At the rev-vdW-DF2 level, a 2D slab of copper tungsten sulfide (+4% biaxial strain in its plane) shows a valence band maximum below the vacuum level of 5.87 eV.
According to SCAN, cubic SrZrO3 (space group Pm-3m) has a bulk modulus K of 168 GPa. Measurements on SrZrO3 (Pnma) find a bulk modulus of 157 GPa (powder, quoted from McKnight et al. and Knight and Bull).
At the GGA-PBEsol level, WTi (space group #11) shows a cell volume per atom of 15.7 Å³ per atom.
At the HSE06@PBE level, Al2PSb (space group R3m) (+2% biaxial strain in the (0001) plane) shows a computed Eg^dir of 0.932 eV.